DFT results

Task: estimate the PBE+D3(BJ) result for a 2D sheet of tungsten sulfoselenide (WSeS) [No. 12] (layer count 3).
Answer: cleavage energy 0.58 J/m²

Q: What does GGA-PBEsol give for a slab cut parallel to the (11-20) plane of GaInSb2 (~9 Å thick)?
A: The ionization potential is 4.78 eV.

Task: estimate the LDA result for a neutral vacancy on the antimony sublattice (site 1 of 4) in Sb4SeTe5 [No. 1] (vs. pure elements, 30 atoms/cell) (remark: doubtful: it includes the strain energy of another functional's geometry).
Answer: formation energy 1.51 eV

Task: estimate the GGA-PBEsol result for the Mo3TaN4(010) surface [No. 12] (7.2-Å-thick slab).
Answer: work function 4.06 eV

Task: estimate the r²SCAN result for SiGeCO6 [No. 3] (remark: doubtful: it includes the strain energy of another functional's geometry).
Answer: formation energy -1.81 eV per atom

Q: What does LDA give for Ti3HfSi4 [No. 6]?
A: The density of states within about 0.4 eV of the Fermi level is 0.384 states/eV per atom.

Task: estimate the LDA result for the neutral fluorine interstitial in Ge2BiSbTe5 [No. 160] (vs. pure elements, 36 atoms/cell) (remark: doubtful: it includes the strain energy of another functional's geometry).
Answer: formation energy -2.30 eV

Q: What does r²SCAN give for the CdHgSTe(11-20) surface [No. 156] (4.4-Å-thick slab)?
A: The ionization potential is 5.82 eV.

Q: What does GGA-PBE give for fluorine at the oxygen position (site 2 of 4) in tetralithium orthosilicate (Li4SiO4) [No. 2] (1 out of 16)?
A: The substitution energy is 2.64 eV.

Q: What does HSE03 give for a (010)-oriented surface of stannic oxide (SnO2) [No. 61] (4.8-Å-thick slab)?
A: The calculated band gap is 3.70 eV.
When bulk SnO2 (phase not stated) is measured, the band gap is 3.6 eV (bulk, approximate).

Q: What does GGA-PBE give for orthorhombic CoTe2 [Pnnm]?
A: The lattice constant a is 5.344 Å, the lattice constant b is 6.297 Å and the lattice constant c is 3.920 Å.
Measurements on CoTe2 (Pnnm) find a = 5.318, b = 6.319 Å (orthorhombic marcasite, single crystal, 293 K, Pnnm setting, single-crystal X-ray diffraction, on the paper's own axes).

Task: estimate the GGA-PBE result for a (110)-oriented surface of silicon dioxide (SiO2) [No. 82] (12.5-Å-thick slab).
Answer: surface energy 1.59 J/m²
Experiment gives SiO2 (phase not stated) a mean surface energy of 0.2577 J/m² (powder, filler surface in air, sum of dispersion and polar components, gravimetric wetting measurement).

Q: What does GGA-PBE give for the (11-20) surface of NaCu4Sb2 [R-3m] (10.7 Å film)?
A: The surface energy is 0.59 J/m².

Task: estimate the r2SCAN+D3(BJ) result for a 2D sheet of α-mercury(II) iodide (layer count 3).
Answer: mean electron effective mass 0.26 electron masses

Q: What does GGA-PBE give for CdZnHg2Te4 [No. 121] (remark: doubtful: the gap is so narrow that the bands may be inverted)?
A: The hole mass (harmonic mean over directions) is 0.052 m_e.

Q: What does PBEsol+U give for orthorhombic perovskite calcium manganate (remark: not the ground state)?
A: The largest spin moment on one atom is 2.782 μB.
In experiments on it, the ordered moment is 2.75 μB (orthorhombic perovskite, for Mn).

Task: estimate the GGA-PBEsol result for InY2N3 [No. 47].
Answer: mean electron effective mass 0.12 electron masses

Q: What does GGA-PBEsol give for scandium at the aluminum position (site 3 of 5) in Al5GaN6 [No. 156] (1 out of 20)?
A: The substitution energy is 0.19 eV.

Q: What does GGA-PBE give for Pt2MoSi3 [No. 26]?
A: The lattice constant a is 3.507 Å, the lattice constant b is 9.252 Å and the lattice constant c is 5.531 Å.
Experiment gives Pt2MoSi3 (Pmc21) a = 3.484, b = 9.151, c = 5.482 Å (293 K, diffraction, on the paper's own axes).

Q: What does GGA-PBEsol give for a neutral vacancy on the scandium sublattice (site 1 of 2) in SnNi2Sc2Te [No. 160] (24-site supercell)?
A: The calculated gap between filled and empty levels is 0.000 eV.

Q: What does rev-vdW-DF2 give for a 2D sheet of lead metavanadate (PbV2O6) [No. 12] (layer number N = 1)?
A: The calculated smallest direct gap is 2.216 eV.
When bulk PbV2O6 (Pnma) is measured, the band gap is 2.6 eV.

Q: What does GGA-PBE give for a (001)-oriented surface of cobalt arsenide (CoAs) [No. 62] (8.8-Å-thick slab)?
A: The mean distance to the nearest neighbour is 2.324 Å, the distance between the film's outermost nuclei is 7.828 Å and the shortest distance between two atoms is 2.300 Å.

Task: estimate the HSE06@PBE result for a neutral vacancy on the fluorine sublattice in alpha-quartz beryllium fluoride (27-site supercell).
Answer: calculated widest gap near the Fermi level 6.215 eV, calculated gap between filled and empty levels 2.837 eV, net spin moment of the cell 1 μB and largest spin moment on one atom 0.066 μB

Q: What does HSE06@PBE give for boron at the carbon position in magnesite (magnesium carbonate) (B doping level: 12.5%)?
A: The calculated widest gap near the Fermi level is 5.802 eV, the calculated gap between filled and empty levels is 1.180 eV, the net spin moment of the cell is 1 μB and the largest spin moment on one atom is 0.156 μB.

Q: What does SevenNet-l3i5 (machine-learned potential) give for the GeSiO4(001) surface [No. 14] (4.7-Å-thick slab)?
A: The surface energy is 0.73 J/m².

Task: estimate the AM05 result for Si5PC2 [No. 8] (close dopant pair).
Answer: density of states within about 0.4 eV of the Fermi level 0.204 states/eV per atom

Q: What does r2SCAN+D3(BJ) give for a (10-10)-oriented surface of gallium(III) nitride (GaN) (11.2-Å-thick slab)?
A: The calculated smallest direct gap is 1.818 eV.
Measurements on bulk GaN (wurtzite, P63mc) find a band gap of 3.4 eV (at Γ).

Task: estimate the LDA result for the alpha-tungsten monoboride(110) surface [No. 141] (4.4-Å-thick slab).
Answer: mean distance to the nearest neighbour 2.022 Å, distance between the film's outermost nuclei 2.713 Å and shortest distance between two atoms 1.779 Å

Q: What does r²SCAN give for tin at the gallium position in AlGa2N3 [No. 44] (Sn doping level: 10%)?
A: The calculated widest gap near the Fermi level is 2.454 eV and the calculated gap between filled and empty levels is 0.000 eV.
As measured, AlGa2N3 (alloy, P63mc) has a band gap of 4.09 eV (film, photoluminescence peak).

Task: estimate the PBE+D3(BJ) result for a 2D sheet of WCTe [No. 36] (layer number N = 1).
Answer: density of states within about 0.2 eV of the Fermi level 0.454 states/eV per atom

Task: estimate the GGA-PBE result for the NiPtTi2Si2(010) surface [No. 11] (3.7-Å-thick slab).
Answer: work function 4.45 eV

Q: What does HSE06@PBE give for hafnium at the zirconium position (next to 4 S and 4 Se) in a sheet of ZrSeS2 (1 out of 8) (remark: doubtful)?
A: The ionization potential is 6.18 eV.